Crystal	Space group	System	Method	Result	lab value
rhombohedral La3InO6	R-3, rhombohedral	-	DD-r2SCANH with spin-orbit coupling	energy by which the lowest direct gap exceeds the band gap with the DD-r2SCANH functional 0.09 eV	-
hexagonal CaRh3Ga2	P6/mmm, hexagonal	(10-10) face	GGA-PBEsol	surface energy 1.6 J/m^2	-
gahnite (zinc aluminate)	-	-	r2SCAN meta-GGA	self-trapping energy for holes 0.22 eV; STH level depth 0.99 eV	-
cubic copper(III) fluoride (CuF3)	Fd-3m, cubic	-	r2SCAN+U	compression modulus 62 GPa	-
orthorhombic Pd2CuB	Pnma, orthorhombic	-	r2SCAN meta-GGA	formation energy from the elements -0.1 eV/atom	-
monoclinic Nb3Co2Au3	P2/m, monoclinic	-	r2SCAN meta-GGA	net spin moment 0.0 μB/atom	-
orthorhombic sodium disilicate (Na2Si2O5)	Pbam, orthorhombic	-	r2SCAN meta-GGA	atomic volume 13 Å^3/atom	Na2Si2O5 (P21/c): volume = 13.64 Å³/atom (diffraction)
rhombohedral ThCo3	R-3m, rhombohedral	-	r2SCAN meta-GGA	atomic volume 17 Å^3/atom	-
cubic Pd11Ge2Te2	Fd-3m, cubic	-	r2SCAN+rVV10	compression modulus 165 GPa	-
Nb2CBi2	P-3m1	-	r2SCAN meta-GGA	density ρ 9.63 g/cc; E_coh 5.33 eV/atom; DOS at E_F 0.45 per eV per atom	-
Ta2VSi2	P4/mbm	-	DFT-LDA	density ρ 10.86 g/cc; E_hull (compound itself excluded from the hull) 82 meV/atom; DOS at E_F 0.72 per eV per atom	-
Pt2GeSi	P21/m	-	GGA-PBEsol	compression modulus 177 GPa	-
tetragonal FeTiN2	P4/nmm, tetragonal	-	r2SCAN meta-GGA	net spin moment 0.0 μB/atom	-
monoclinic Li15FeO7N	Cm, monoclinic	-	r2SCAN meta-GGA	net spin moment 0.0 μB/atom	-
orthorhombic TlAgCd2S4	Pmn21, orthorhombic	-	r2SCAN+rVV10	atomic volume 25 Å^3/atom	-
trigonal Hf4In2C3Bi2	P-3m1, trigonal	-	r2SCAN+rVV10	compression modulus 74 GPa	-